Simulation summary

trigonal RhAsI (P3m1), two-dimensional (2D) nanosheet, 1 ML by PBE (remark: doubtful) -> vacuum work function 4.54 eV
(110)-oriented bcc elemental tantalum surface, 9.3 Å thick layer by PBEsol -> vacuum work function 4.86 eV; vs observed: work function 4.8 eV (bcc, single crystal, (110) face, thermionic emission)
(110)-oriented CsCl-type HfCo surface, 4.5 Å thick layer by PW91 -> vacuum work function 3.47 eV
(001)-oriented monoclinic Li3Mg2 surface (C2/m), 8.9 Å thick layer by RPBE -> vacuum work function 3.01 eV
(010)-oriented monoclinic Ta3CN2 surface (Cm), 8.9 Å thick layer by PBEsol -> vacuum work function 4.50 eV
RuIrNiCu (Pmm2), (110) surface, 8.7 Å film by PBE -> vacuum work function 5.10 eV
(0001)-oriented CrSi2-type HfSn2 surface, 12.6 Å thick layer by r²SCAN -> vacuum work function 4.02 eV
(10-10)-oriented h-zirconium ruthenium phosphide surface (P-62m), 22.2 Å thick layer by r²SCAN -> vacuum work function 3.50 eV
(001)-oriented rock-salt hafnium(III) nitride surface, 11.2 Å thick layer by PBE -> vacuum work function 2.19 eV; vs observed: HfN (Fm-3m): work function 3.7 eV
(11-20)-oriented trigonal WSiC2 surface (P3m1), 9.3 Å thick layer by LDA -> vacuum work function 4.75 eV
(010)-oriented MnP-type nickel monogermanide surface, 6.9 Å thick layer by PBEsol -> vacuum work function 4.66 eV
B2 CoAl (Pm-3m), (110) surface, 10.0 Å film by PBE -> vacuum work function 4.85 eV
(001)-oriented orthorhombic W2MoSi6 surface (C222), 6.6 Å thick layer by PW91 -> vacuum work function 4.34 eV
AuBi2, (111) film, about 8 Å thick by PBE -> vacuum work function 4.01 eV
CeFeSi, slab model of the (100) surface, about 8 Å thick, orientation given in the ordered crystal's axes, with tin in place of the outermost silicon by PBEsol -> vacuum work function 3.43 eV
Lu (P63/mmc), (11-20) surface, 6.9 Å film by WC -> vacuum work function 2.37 eV; vs observed: Lu (P63/mmc): work function 3.3 eV (experimental value quoted from Michaelson's 1977 compilation)
(110)-oriented cubic WFe2Al surface (Fm-3m), 6.2 Å thick layer by r²SCAN (remark: not the ground state; doubtful) -> vacuum work function 4.66 eV
monoclinic HfNbSe4 (P2/m), two-dimensional (2D) nanosheet, layer count 2 by PBE+D3(BJ) -> vacuum work function 5.01 eV
(11-20)-oriented trigonal NiAl2 surface (P-3m1), 7.0 Å thick layer by PBE -> vacuum work function 4.25 eV
(110)-oriented orthorhombic WMoSi4 surface (Cmme), 5.9 Å thick layer by WC -> vacuum work function 4.90 eV
Au2CdHfSn2 (R3m), (11-20) surface, 4.6 Å film by revPBE -> vacuum work function 3.97 eV
(11-20)-oriented hexagonal TiNb3C2N2 surface (P-6m2), 4.6 Å thick layer by r²SCAN -> vacuum work function 3.82 eV
(11-20)-oriented hexagonal CrNbC2 surface (P-6m2), 7.3 Å thick layer by PBE (remark: doubtful) -> vacuum work function 3.84 eV
hexagonal niobium(IV) selenide (NbSe2) (P63/mmc), two-dimensional (2D) nanosheet, layer count 4 by rVV10 -> vacuum work function 5.72 eV; vs observed: NbSe2 (P63/mmc): work function 5.9 eV
(110)-oriented zinc-blende indium monobismuthide surface, 12.1 Å thick layer by PBE -> vacuum work function 4.11 eV
TaNbCN (P3m1), (11-20) surface, 9.0 Å film by PBE -> vacuum work function 4.18 eV
LaNiSi2 (Cmcm), (001) surface, 4.1 Å film by r2SCAN+rVV10 -> vacuum work function 3.75 eV
niobium hemicarbide (Nb2C), slab model of the (100) surface, approximately 11 Å thick by PBEsol -> vacuum work function 3.37 eV
(100)-oriented tetragonal RbNiFeAs2 surface (I-4m2), 5.7 Å thick layer by LDA (remark: doubtful) -> vacuum work function 3.73 eV
monoclinic HfZrSe2Te2 (P2/m), two-dimensional (2D) nanosheet, layer count 2 by rVV10 -> vacuum work function 5.11 eV
(100)-oriented orthorhombic CoFe surface (Cmmm), 7.0 Å thick layer by PBEsol -> vacuum work function 4.13 eV
(100)-oriented γ-phosphorus(V) nitride surface, 5.2 Å thick layer by PBEsol -> vacuum work function 6.17 eV